Computed values

Fe₃P₂O₁₀ [C2/m, monoclinic], -1% uniaxial strain along [100] by MACE-MPA-0 (machine-learned potential) -> E(ε) − E(0) 0.493 meV per atom, uniaxial stress (tension positive) -1.330 GPa
RuPtNi₂Al₄ intermetallic [R-3m, rhombohedral] by DFT-PBE -> atomic volume 13.2 A^3/atom
cubic perovskite caesium cadmium chloride by GW (G0W0@PBE) -> calculated E_g 3.36 eV; vs experiment: CsCdCl3 (P63/mmc): optical gap = 4.75 eV (optical absorption)
magnesium tin nitride [R3m, rhombohedral], at 3 GPa by DFT-PBEsol -> lattice constant a 3.375 angstrom, cell length c 16.67 angstrom, ρ 5.181 g cm⁻³, average nearest-neighbour interatomic distance 2.031 angstrom, average of the 4 shortest interatomic distances from the Mg site 2.064 angstrom
alpha-cristobalite silicon dioxide, +1.5% biaxial strain in the (001) plane, other dimensions held by HSE03 -> calculated min. direct gap 7.019 eV; vs experiment: unstrained SiO2 (P42/mnm): optical gap = 8.75 eV (single crystal, 290 K, optical absorption threshold)
ordered Ta₁.₅Nb₀.₅Se₅ [Pm, monoclinic] by DFT-PBEsol -> ρ 6.144 g cm⁻³, average nearest-neighbour interatomic distance 2.473 angstrom, lattice constant a 5.001 angstrom, b 5.034 angstrom, cell length c 15.31 angstrom, conventional-cell β 90.49 deg
AuLa₂Ge₃Si₃ [Amm2, orthorhombic] by DFT-PBEsol -> calculated E_g 0.00 eV
ordered In₁.₅Al₀.₅O₃ [R3, rhombohedral], -0.8% biaxial strain in the (0001) plane by DFT-PBEsol -> calculated E_g 1.79 eV